First-principles data

Mg6FeRu3 intermetallic (R32) was studied in r²SCAN, where its maximum on-site magnetic moment equals 2.81 Bohr magnetons, its J_s equals 0.00 T, its abs((N_↑ − N_↓)/(N_↑ + N_↓)) at E_F equals 0.00 % and its energy by which FM order is favored over the best competing order equals -32 meV per magnetic atom. Within r²SCAN, NbMn3Ru5 (R3) is found to have a formation energy from the elements of -0.03 eV atom⁻¹. In experiments on BiNiO3 (triclinic distorted perovskite, P-1), the band gap is 1.1 eV (powder, soft X-ray emission and absorption). Within G₀W₀@r2SCAN, the bismuth nickel oxide BiNiO3 (R3) (start: r²SCAN) is found to have a QP gap E_g from r2SCAN-based G0W0 of 1.34 eV, a G0W0/r2SCAN lowest spin-allowed direct bandgap of 1.62 eV, an exchange splitting of the conduction band minimum from G0W0 on top of r2SCAN of 0.00 eV and a VBM spin splitting from G0W0 with an r2SCAN starting point of 0.00 eV. FeNiIr2 intermetallic (I-4m2) was studied in r²SCAN, where its energy lowering from the most stable collinear to a spiral spin structure equals 0.0 meV per magnetic atom, its spin-spiral rotation angle per unit length equals 0 ° per nm, its spin-spiral turn angle between the closest neighbors that turn, measured from collinear alignment equals 0.00 ° and its relative reduction in the energy cost of a spin twist due to competing magnetic couplings equals 40 %. Within r²SCAN, the zirconium gallium germanide ZrGaGe6 (Pmma) is found to have a density of 6.02 g/cm^3, a cohesive energy of 4.08 eV atom⁻¹ and a D(E_F) of 0.357 per eV per atom. the rhodium vanadium oxide Rh3V2O10 (P2_1/c) was studied in r²SCAN (remark: the magnetic order is undecided), where its maximum on-site magnetic moment equals 0.14 Bohr magnetons, its J_s equals 0.05 T, its abs((N_↑ − N_↓)/(N_↑ + N_↓)) at E_F equals 21 % and its energy by which FM order is favored over the best competing order equals 0.8 meV per magnetic atom. the lithium magnesium rhodium hydride LiMgRhH6 (F-43m) was studied in r²SCAN, where its formation energy from the elements equals -0.41 eV atom⁻¹. gamma-CsSnBr3 was studied in r²SCAN, where its density equals 4.17 g/cm^3, its energy relative to the most stable decomposition products equals -7 meV per atom and its cohesive energy equals 2.95 eV atom⁻¹. the strontium manganese tungsten oxide SrMnWO6 (P-1) was studied in r2SCAN+U, where its formation energy from the elements equals -2.43 eV atom⁻¹. LiV2OF7 (P-4c2) was studied in r2SCAN+U+rVV10, where its formation energy from the elements equals -2.92 eV atom⁻¹. Within r²SCAN, the (1-10) ZnGe2(NH3)2(CH3)2SeS3 surface (P1) is found to have an E_surf of 0.17 J/m2. Within r²SCAN, the lead zinc oxide PbZnO3 (R-3) is found to have a density of 8.68 g/cm^3, an energy relative to the most stable decomposition products of 39 meV per atom and a cohesive energy of 3.76 eV atom⁻¹. Measurements on LiInSe2 (Pna21) find a band gap of 2.86 eV. Within HSE06, the lithium indium selenide LiInSe2 (R-3m) is found to have a computed E_gap of 1.61 eV. Within r2SCAN+U, HfTi3O5 (P-1) is found to have a formation energy from the elements of -2.93 eV atom⁻¹. In2Ge3N4 (P-3m1) was studied in r²SCAN, where its net spin moment equals 0.00 μB per atom. CrRuSbO7 (Cmcm) was studied in r2SCAN+U+rVV10, where its maximum on-site magnetic moment equals 1.96 Bohr magnetons, its J_s equals 0.00 T and its energy by which FM order is favored over the best competing order equals -126 meV per magnetic atom.